| Compound | Symmetry | Functional | Result | experiment |
|---|---|---|---|---|
| ScAlO3 | Pbcn | r2SCAN, quasi-harmonic to first order | average linear CTE at room temperature (r2SCAN) 3.7 ppm/°C; r²SCAN mean coefficient of linear thermal expansion (CLTE) between 300 and 1000 K 5.2 ppm/°C; mode-averaged Grüneisen parameter at room temperature calculated with the r²SCAN functional 0.69; constant-volume thermal pressure coefficient at room temperature from the r2SCAN functional 1.63 MPa/K | ScAlO3 (Pnma): linear thermal expansion coefficient 9 10⁻⁶/K (283 to 1373 K, high-temperature X-ray powder diffraction) |
| alumina | P-3m1, No. 164 | r2SCAN, quasi-harmonic to first order | average linear CTE at room temperature (r2SCAN) 4.1 ppm/°C; r²SCAN mean coefficient of linear thermal expansion (CLTE) between 300 and 1000 K 6.0 ppm/°C; mode-averaged Grüneisen parameter at room temperature calculated with the r²SCAN functional 0.85; constant-volume thermal pressure coefficient at room temperature from the r2SCAN functional 2.20 MPa/K | Al2O3 (R-3c): linear thermal expansion coefficient 6.7 10⁻⁶/K (alumina substrate); Al2O3 (α, R-3c): Grüneisen parameter 1.32 |
| LaSbSiO6 | P312, No. 149 | r2SCAN, quasi-harmonic to first order | average linear CTE at room temperature (r2SCAN) 3.8 ppm/°C; r²SCAN mean coefficient of linear thermal expansion (CLTE) between 300 and 1000 K 5.0 ppm/°C; mode-averaged Grüneisen parameter at room temperature calculated with the r²SCAN functional 0.77; constant-volume thermal pressure coefficient at room temperature from the r2SCAN functional 1.78 MPa/K | - |
| LiCa3Al6O12 | R3m, No. 160 | r2SCAN, quasi-harmonic to first order | average linear CTE at room temperature (r2SCAN) 3.8 ppm/°C; r²SCAN mean coefficient of linear thermal expansion (CLTE) between 300 and 1000 K 5.8 ppm/°C; mode-averaged Grüneisen parameter at room temperature calculated with the r²SCAN functional 0.31; constant-volume thermal pressure coefficient at room temperature from the r2SCAN functional 0.53 MPa/K | - |
| MgCu2Zn | Fm-3m, No. 225 | r2SCAN, quasi-harmonic to first order | average linear CTE at room temperature (r2SCAN) 21.3 ppm/°C; mode-averaged Grüneisen parameter at room temperature calculated with the r²SCAN functional 2.19; constant-volume thermal pressure coefficient at room temperature from the r2SCAN functional 6.32 MPa/K | - |
| Tb4MgGa6Al6 | Im-3m, No. 229 | r2SCAN, quasi-harmonic to first order | average linear CTE at room temperature (r2SCAN) 14.8 ppm/°C; r²SCAN mean coefficient of linear thermal expansion (CLTE) between 300 and 1000 K 15.6 ppm/°C; mode-averaged Grüneisen parameter at room temperature calculated with the r²SCAN functional 1.64; constant-volume thermal pressure coefficient at room temperature from the r2SCAN functional 3.32 MPa/K | - |
| LiNi3 | Imm2, No. 44 | r2SCAN, quasi-harmonic to first order | average linear CTE at room temperature (r2SCAN) 13.3 ppm/°C; r²SCAN mean coefficient of linear thermal expansion (CLTE) between 300 and 1000 K 14.8 ppm/°C; mode-averaged Grüneisen parameter at room temperature calculated with the r²SCAN functional 1.64; constant-volume thermal pressure coefficient at room temperature from the r2SCAN functional 5.72 MPa/K | - |
| La3Se4 | I-43d, No. 220 | r2SCAN, quasi-harmonic to first order | average linear CTE at room temperature (r2SCAN) 16.7 ppm/°C; r²SCAN mean coefficient of linear thermal expansion (CLTE) between 300 and 1000 K 17.2 ppm/°C; mode-averaged Grüneisen parameter at room temperature calculated with the r²SCAN functional 2.16; constant-volume thermal pressure coefficient at room temperature from the r2SCAN functional 3.29 MPa/K | - |
| Be6SiO8 | P-42m | r2SCAN, quasi-harmonic to first order | average linear CTE at room temperature (r2SCAN) 4.6 ppm/°C; r²SCAN mean coefficient of linear thermal expansion (CLTE) between 300 and 1000 K 7.7 ppm/°C; mode-averaged Grüneisen parameter at room temperature calculated with the r²SCAN functional 0.90; constant-volume thermal pressure coefficient at room temperature from the r2SCAN functional 2.59 MPa/K | - |
| Zr3GeO8 | I-42m, No. 121 | r2SCAN, quasi-harmonic to first order | average linear CTE at room temperature (r2SCAN) 6.2 ppm/°C; r²SCAN mean coefficient of linear thermal expansion (CLTE) between 300 and 1000 K 7.5 ppm/°C; mode-averaged Grüneisen parameter at room temperature calculated with the r²SCAN functional 1.43; constant-volume thermal pressure coefficient at room temperature from the r2SCAN functional 3.96 MPa/K | - |
| aluminum antimonate | P21/c, No. 14 | r2SCAN, quasi-harmonic to first order | average linear CTE at room temperature (r2SCAN) 5.1 ppm/°C; r²SCAN mean coefficient of linear thermal expansion (CLTE) between 300 and 1000 K 6.8 ppm/°C; mode-averaged Grüneisen parameter at room temperature calculated with the r²SCAN functional 1.13; constant-volume thermal pressure coefficient at room temperature from the r2SCAN functional 3.11 MPa/K | - |
| ZnGeTeO6 | P312 | r2SCAN, quasi-harmonic to first order | average linear CTE at room temperature (r2SCAN) 8.9 ppm/°C; r²SCAN mean coefficient of linear thermal expansion (CLTE) between 300 and 1000 K 10.3 ppm/°C; mode-averaged Grüneisen parameter at room temperature calculated with the r²SCAN functional 1.35; constant-volume thermal pressure coefficient at room temperature from the r2SCAN functional 3.69 MPa/K | - |
| beryllium silicon nitride | P-4m2, No. 115 | r2SCAN, quasi-harmonic to first order | average linear CTE at room temperature (r2SCAN) 3.1 ppm/°C; r²SCAN mean coefficient of linear thermal expansion (CLTE) between 300 and 1000 K 5.4 ppm/°C; mode-averaged Grüneisen parameter at room temperature calculated with the r²SCAN functional 0.88; constant-volume thermal pressure coefficient at room temperature from the r2SCAN functional 2.20 MPa/K; linear thermal expansion coefficient along the a axis at room temperature (r2SCAN) 2.7 ppm/°C; coefficient of thermal expansion α_b in the b direction at room temperature calculated with r2SCAN 2.7 ppm/°C | - |
| Hf2Rh5PtB | P4/mmm, No. 123 | r2SCAN, quasi-harmonic to first order | average linear CTE at room temperature (r2SCAN) 7.7 ppm/°C; r²SCAN mean coefficient of linear thermal expansion (CLTE) between 300 and 1000 K 8.2 ppm/°C; mode-averaged Grüneisen parameter at room temperature calculated with the r²SCAN functional 2.09; constant-volume thermal pressure coefficient at room temperature from the r2SCAN functional 5.54 MPa/K | - |
| DyMg3 | Fm-3m | r2SCAN, quasi-harmonic to first order | average linear CTE at room temperature (r2SCAN) 17.1 ppm/°C; r²SCAN mean coefficient of linear thermal expansion (CLTE) between 300 and 1000 K 17.9 ppm/°C; mode-averaged Grüneisen parameter at room temperature calculated with the r²SCAN functional 1.33; constant-volume thermal pressure coefficient at room temperature from the r2SCAN functional 2.15 MPa/K | - |
| B20 ruthenium monosilicide | - | r2SCAN, quasi-harmonic to first order | average linear CTE at room temperature (r2SCAN) 5.6 ppm/°C; r²SCAN mean coefficient of linear thermal expansion (CLTE) between 300 and 1000 K 6.1 ppm/°C; mode-averaged Grüneisen parameter at room temperature calculated with the r²SCAN functional 1.34; constant-volume thermal pressure coefficient at room temperature from the r2SCAN functional 3.64 MPa/K | - |
| Ba4Ta6O19 | I23, No. 197 | r2SCAN, quasi-harmonic to first order | average linear CTE at room temperature (r2SCAN) 8.3 ppm/°C; r²SCAN mean coefficient of linear thermal expansion (CLTE) between 300 and 1000 K 9.4 ppm/°C; mode-averaged Grüneisen parameter at room temperature calculated with the r²SCAN functional 1.07; constant-volume thermal pressure coefficient at room temperature from the r2SCAN functional 2.25 MPa/K | - |
| TaNiGa | F-43m, No. 216 | r2SCAN, quasi-harmonic to first order | average linear CTE at room temperature (r2SCAN) 6.8 ppm/°C; r²SCAN mean coefficient of linear thermal expansion (CLTE) between 300 and 1000 K 7.2 ppm/°C; mode-averaged Grüneisen parameter at room temperature calculated with the r²SCAN functional 1.49; constant-volume thermal pressure coefficient at room temperature from the r2SCAN functional 3.69 MPa/K | - |
| HfTaCo4 | F-43m, No. 216 | r2SCAN, quasi-harmonic to first order | average linear CTE at room temperature (r2SCAN) 8.2 ppm/°C; r²SCAN mean coefficient of linear thermal expansion (CLTE) between 300 and 1000 K 8.5 ppm/°C; mode-averaged Grüneisen parameter at room temperature calculated with the r²SCAN functional 1.63; constant-volume thermal pressure coefficient at room temperature from the r2SCAN functional 4.89 MPa/K | - |
| ZrMo2N4 | Cc, No. 9 | r2SCAN, quasi-harmonic to first order | average linear CTE at room temperature (r2SCAN) 3.8 ppm/°C; r²SCAN mean coefficient of linear thermal expansion (CLTE) between 300 and 1000 K 4.9 ppm/°C; mode-averaged Grüneisen parameter at room temperature calculated with the r²SCAN functional 1.16; constant-volume thermal pressure coefficient at room temperature from the r2SCAN functional 2.87 MPa/K | - |
| DyYbMg4Cd2 | P-4m2, No. 115 | r2SCAN, quasi-harmonic to first order | average linear CTE at room temperature (r2SCAN) 19.0 ppm/°C; mode-averaged Grüneisen parameter at room temperature calculated with the r²SCAN functional 1.51; constant-volume thermal pressure coefficient at room temperature from the r2SCAN functional 2.59 MPa/K | - |
| Tm2BeB3C2 | Pmc21, No. 26 | r2SCAN, quasi-harmonic to first order | average linear CTE at room temperature (r2SCAN) 6.5 ppm/°C; mode-averaged Grüneisen parameter at room temperature calculated with the r²SCAN functional 1.29; constant-volume thermal pressure coefficient at room temperature from the r2SCAN functional 3.24 MPa/K; linear thermal expansion coefficient along the a axis at room temperature (r2SCAN) 11.8 ppm/°C; coefficient of thermal expansion α_b in the b direction at room temperature calculated with r2SCAN 2.2 ppm/°C; thermal expansion coefficient along the c axis at room temperature calculated with r2SCAN 5.7 ppm/°C | - |
| SbICl2 | Pnma, No. 62 | r2SCAN+rVV10, quasi-harmonic to first order | average linear CTE at room temperature (r2SCAN) 54.4 ppm/°C; mode-averaged Grüneisen parameter at room temperature calculated with the r²SCAN functional 1.27; constant-volume thermal pressure coefficient at room temperature from the r2SCAN functional 1.53 MPa/K | - |
| quaternary Heusler TiVCrAl | - | r2SCAN, quasi-harmonic to first order | average linear CTE at room temperature (r2SCAN) 8.8 ppm/°C; r²SCAN mean coefficient of linear thermal expansion (CLTE) between 300 and 1000 K 9.5 ppm/°C; mode-averaged Grüneisen parameter at room temperature calculated with the r²SCAN functional 1.28; constant-volume thermal pressure coefficient at room temperature from the r2SCAN functional 3.13 MPa/K | - |
| Be6Ge2SiO12 | P-1, No. 2 | r2SCAN, quasi-harmonic to first order | average linear CTE at room temperature (r2SCAN) 3.1 ppm/°C; r²SCAN mean coefficient of linear thermal expansion (CLTE) between 300 and 1000 K 5.6 ppm/°C; mode-averaged Grüneisen parameter at room temperature calculated with the r²SCAN functional 0.62; constant-volume thermal pressure coefficient at room temperature from the r2SCAN functional 1.61 MPa/K | - |
| ScGaS3 | P61 | r2SCAN, quasi-harmonic to first order | average linear CTE at room temperature (r2SCAN) 8.6 ppm/°C; r²SCAN mean coefficient of linear thermal expansion (CLTE) between 300 and 1000 K 9.4 ppm/°C; mode-averaged Grüneisen parameter at room temperature calculated with the r²SCAN functional 0.44; constant-volume thermal pressure coefficient at room temperature from the r2SCAN functional 0.68 MPa/K | - |
| Be2GeO4 | P21/c | r2SCAN, quasi-harmonic to first order | average linear CTE at room temperature (r2SCAN) 4.5 ppm/°C; r²SCAN mean coefficient of linear thermal expansion (CLTE) between 300 and 1000 K 7.1 ppm/°C; mode-averaged Grüneisen parameter at room temperature calculated with the r²SCAN functional 0.58; constant-volume thermal pressure coefficient at room temperature from the r2SCAN functional 1.52 MPa/K | - |
| PaC2 | I4/mmm | r2SCAN, quasi-harmonic to first order | average linear CTE at room temperature (r2SCAN) 7.5 ppm/°C; r²SCAN mean coefficient of linear thermal expansion (CLTE) between 300 and 1000 K 8.5 ppm/°C; mode-averaged Grüneisen parameter at room temperature calculated with the r²SCAN functional 1.67; constant-volume thermal pressure coefficient at room temperature from the r2SCAN functional 4.02 MPa/K | - |
| AgSc2AsTe2 | R-3m, No. 166 | r2SCAN+rVV10, quasi-harmonic to first order | average linear CTE at room temperature (r2SCAN) 15.1 ppm/°C; r²SCAN mean coefficient of linear thermal expansion (CLTE) between 300 and 1000 K 15.4 ppm/°C; mode-averaged Grüneisen parameter at room temperature calculated with the r²SCAN functional 1.85; constant-volume thermal pressure coefficient at room temperature from the r2SCAN functional 3.08 MPa/K | - |
| aluminum nitride | F-43m, No. 216 | r2SCAN, quasi-harmonic to first order | average linear CTE at room temperature (r2SCAN) 3.1 ppm/°C; r²SCAN mean coefficient of linear thermal expansion (CLTE) between 300 and 1000 K 5.0 ppm/°C; mode-averaged Grüneisen parameter at room temperature calculated with the r²SCAN functional 0.81; constant-volume thermal pressure coefficient at room temperature from the r2SCAN functional 1.92 MPa/K | AlN (hexagonal, P63mc): linear thermal expansion coefficient 4 10⁻⁶/K (single crystal, whisker) |
| orthorhombic CoTe2 | Pnnm | r2SCAN, quasi-harmonic to first order | average linear CTE at room temperature (r2SCAN) 12.6 ppm/°C; r²SCAN mean coefficient of linear thermal expansion (CLTE) between 300 and 1000 K 13.0 ppm/°C; mode-averaged Grüneisen parameter at room temperature calculated with the r²SCAN functional 1.56; constant-volume thermal pressure coefficient at room temperature from the r2SCAN functional 2.78 MPa/K | - |
| AlSi2As | P3m1, No. 156 | r2SCAN, quasi-harmonic to first order | average linear CTE at room temperature (r2SCAN) 3.6 ppm/°C; r²SCAN mean coefficient of linear thermal expansion (CLTE) between 300 and 1000 K 4.5 ppm/°C; mode-averaged Grüneisen parameter at room temperature calculated with the r²SCAN functional 0.56; constant-volume thermal pressure coefficient at room temperature from the r2SCAN functional 0.90 MPa/K | - |